* Mg3 S1 Se2 (Immm), biaxial ε_∥ = +1%, (001) plane: PBEsol lowest optical-branch frequency at the BZ center (negative for an imaginary mode) 106.2 1/cm, average lattice thermal conductivity at room temperature 5.187 W/(m K), average lattice thermal conductivity of the isotopically pure crystal at room temperature 5.272 W/(m K)
* B1 La1 Pt1 Rh2 (P4/mmm), keeping the YRh2PtB lattice: r²SCAN lowest optical-branch frequency at the BZ center (negative for an imaginary mode) 68.79 1/cm
* B2 Co1 Mn3 (Fmm2), keeping the PdMn3B2 lattice: PBEsol (remark: doubtful: two programs disagree under PBEsol) net magnetization 0.59 μ_B/atom
* Rb1 S1 Se1 Y1 (R3m): PET-OMAD-S+D3(BJ) (machine-learned potential) lowest optical-branch frequency at the BZ center (negative for an imaginary mode) 83.24 1/cm
* C1 N1 V2 (P3m1): r²SCAN+SOC DOS within ~0.4 eV of E_F 0.672 states/eV per atom
* Cs2LiAlCl6 (Fm-3m): HSE06 atomic volume 26.2 A^3/atom
* MnAu2Ga (Fm-3m), +1.2% uniaxial strain along [110]: HISS net magnetization 1.13 μ_B/atom
* Cd1 I6 Pb2 (P-31m): rVV10 calculated band-gap energy 1.85 eV
* Ge1 Pt1 Si1 (P-62m): PBEsol elastic stiffness constant C33 111.4 GPa, elastic stiffness constant C44 12.26 GPa, VRH Poisson's ratio 0.418, v_L (polycrystal) 3.801 km/s, v_t (polycrystal) 1.427 km/s, elastic Debye temperature θ_D 190.7 K
* Hf1 N4 Ti2 V1 (Cmmm): r²SCAN atomic volume 9.8 A^3/atom
* Ga1 Mg1 O4 Y1 (Imma): HISS calculated minimum direct band gap 5.348 eV
* chalcopyrite AgAlS2 (I-42d), +2.4% biaxial strain in the (001) plane: PET-OMAD-S (machine-learned potential) atomic volume 20.9 A^3/atom [experiment: unstrained AgAlS2 (I-42d): volume = 20.80 Å³/atom (diffraction)]